Calculated properties

Q: What does r2SCAN meta-GGA give for CsCl-type RuGa?
A: The mean on site force constant (Ru) is 148 N/m and the mean on site force constant (Ga) is 152 N/m.

Task: estimate the r²SCAN+U and HSE06 result for Mn2(PO4)Cl [Pna21, orthorhombic].
Answer: static dielectric constant 8.3

Task: estimate the r2SCAN meta-GGA result for PrSc3(BO3)4 [C2/c] (at 600 K).
Answer: cubic forces at classical thermal displacements percent of harmonic 19, four phonon percent of heat carrying phonons scattering 29 and tunnelling percent of conductivity 47

Q: What does r2SCAN meta-GGA give for MgHgSi2As4 [I-4, tetragonal]?
A: The highest polar longitudinal frequency is 403 cm-1.

Task: estimate the r2SCAN meta-GGA result for SrAg6O4 [Pnna, orthorhombic] (at T = 300 K).
Answer: lattice thermal conductivity 0.65 W/(m K), isotopically pure lattice thermal conductivity 0.66 W/(m K), lattice thermal conductivity in 100 nm grains 0.62 W/(m K), lattice thermal diffusivity 0.29 mm²/s, isochoric heat capacity 2.25 MJ/(m³ K) and heat capacity weighted anharmonic linewidth percent of frequency 5.4

Q: What does r2SCAN meta-GGA give for ordered Mg0.75Hg0.25O [Cmmm, orthorhombic] (remark: without LO-TO splitting)?
A: The highest zone-center phonon frequency is 579 cm⁻¹.

Task: estimate the HSE06 hybrid DFT result for GaAl3N4 [Pm, monoclinic].
Answer: electronic permittivity 4.38, refractive index 2.09, birefringence 0.037, reflectance below the gap 0.125 and electronic polarisability 10.8 Å³ per formula unit

Task: estimate the r²SCAN + SOC result for mobile holes (h⁺) in BiInWO6 [P-31c, trigonal].
Answer: Seebeck coefficient at 900 K (doping 1e+18 per cm³) 573 μV/K, Seebeck coefficient at 900 K (doping 1e+19 per cm³) 377 μV/K, Seebeck coefficient at 900 K (doping 1e+20 per cm³) 198 μV/K and Seebeck coefficient at 900 K (doping 1e+21 per cm³) 90 μV/K

Task: estimate the r2SCAN meta-GGA result for Tm2Ni2Sn [P4/mbm].
Answer: plasma energy 4.3 eV, root mean square Fermi speed 0.49 ×10⁶ m/s, states of both spins at Fermi level 0.55 per eV per atom, electron phonon coupling lambda 0.39, transport electron phonon coupling 0.40 and phonon energy below which half of the transport coupling lies 13 meV

Task: estimate the HSE06 + SOC result for electrons as charge carriers in tin(II) iodide (SnI2) [C2/m, monoclinic].
Answer: highest power factor over relaxation time (300 K) 8.8 ×10¹⁰ W/(m K² s), highest power factor over relaxation time (600 K) 17 ×10¹⁰ W/(m K² s) and highest power factor over relaxation time (900 K) 23 ×10¹⁰ W/(m K² s)

Task: estimate the r²SCAN+rVV10 result for SrMgTe2 [R-3m, rhombohedral] (at T = 300 K).
Answer: cubic forces at classical thermal displacements percent of harmonic 22, four phonon percent of heat carrying phonons scattering 10 and tunnelling percent of conductivity 6

Q: What does r²SCAN+U give for Ba2CoO4 [P21/c, monoclinic]?
A: The volume is 17.0 Å³ per atom.
Experimentally, Ba2CoO4 (P21/c) has a volume of 16.64 Å³/atom (293 K, diffraction).

Q: What does HSE06 + SOC give for electrons as charge carriers in stannite-type CuZn2GaSe4?
A: The highest power factor over relaxation time (300 K) is 1.4 ×10¹⁰ W/(m K² s), the highest power factor over relaxation time (600 K) is 3.9 ×10¹⁰ W/(m K² s) and the highest power factor over relaxation time (900 K) is 6.9 ×10¹⁰ W/(m K² s).

Q: What does r2SCAN meta-GGA give for gallium tantalate (GaTaO4) [Pna21, orthorhombic] (at T = 300 K)?
A: The frequency below which heat is carried in 100 nm grains (50%) is 77 cm-1 and the frequency below which heat is carried in 100 nm grains (90%) is 312 cm-1.

Q: What does r²SCAN+rVV10 give for CuAlP2S6 [R3] (at 600 K)?
A: The lattice thermal conductivity (a) is 3.2 W/(m K), the lattice thermal conductivity (b) is 3.2 W/(m K) and the lattice thermal conductivity (c) is 0.54 W/(m K).

Task: estimate the HSE06 + SOC result for electrons in La6MgGe2S14 [P3].
Answer: Seebeck coefficient at 300 K (doping 1e+18 per cm³) -538 μV/K, Seebeck coefficient at 300 K (doping 1e+19 per cm³) -342 μV/K, Seebeck coefficient at 300 K (doping 1e+20 per cm³) -156 μV/K and Seebeck coefficient at 300 K (doping 1e+21 per cm³) -28 μV/K

Task: estimate the HSE06 hybrid DFT result for Cs5SiP3 [Pnma, orthorhombic].
Answer: electronic permittivity 5.33, refractive index 2.31, birefringence 0.271, reflectance below the gap 0.157 and electronic polarisability 45.4 Å³ per formula unit

Q: What does r2SCAN meta-GGA give for Ba2ZrTiN4 [P4mm, tetragonal] (at T = 300 K)?
A: The lattice thermal conductivity (a) is 6.7 W/(m K), the lattice thermal conductivity (b) is 6.7 W/(m K) and the lattice thermal conductivity (c) is 4.6 W/(m K).

Task: estimate the r²SCAN and r²SCAN+rVV10 result for AgAlGeSe4 [I-4, tetragonal] (remark: signs depend on the cell's orientation).
Answer: electrons' part of the Pockels coefficient (r41) -3.25 pm/V, electrons' part of the Pockels coefficient (r63) -3.20 pm/V, electrons' part of the Pockels coefficient (r51) 0.11 pm/V and electrons' part of the Pockels coefficient (r13) 0.11 pm/V

Q: What does r²SCAN + SOC give for electrons as charge carriers in NaInSe2 [R-3m, rhombohedral]?
A: The Seebeck coefficient at 600 K (doping 1e+18 per cm³) is -559 μV/K, the Seebeck coefficient at 600 K (doping 1e+19 per cm³) is -362 μV/K, the Seebeck coefficient at 600 K (doping 1e+20 per cm³) is -177 μV/K and the Seebeck coefficient at 600 K (doping 1e+21 per cm³) is -57 μV/K.

Task: estimate the r²SCAN and HSE06 result for Sr2YF8 [P-1, triclinic] (remark: has imaginary modes).
Answer: electronic permittivity 2.49, refractive index 1.58, birefringence 0.207, reflectance below the gap 0.050, electronic polarisability 12.0 Å³ per formula unit and highest polar longitudinal frequency 458 cm-1

Q: What does r2SCAN meta-GGA give for ordered W0.5Mo0.5O3 [Amm2, orthorhombic] (remark: signs depend on the cell's orientation)?
A: The piezoelectric stress coefficient (e15) is -0.49 C/m², the piezoelectric stress coefficient (e24) is -0.45 C/m², the piezoelectric stress coefficient (e31) is 0.14 C/m², the piezoelectric stress coefficient (e32) is -0.30 C/m² and the piezoelectric stress coefficient (e33) is -0.36 C/m².

Task: estimate the r²SCAN+U result for CdMn7O12 [Im-3] (remark: may be too low, without LO-TO splitting).
Answer: highest phonon frequency 593 cm-1

Task: estimate the r²SCAN+rVV10 result for Ba2Ge2Se5 [Pnma] (remark: without LO-TO splitting).
Answer: highest zone-center phonon frequency 298 cm⁻¹